pyrochlore Hg2Mn2SF6: calculated and measured properties

Volume: calculated: r2SCAN+U 15.18 Å³/atom | measured: 14.94 Å³/atom (diffraction)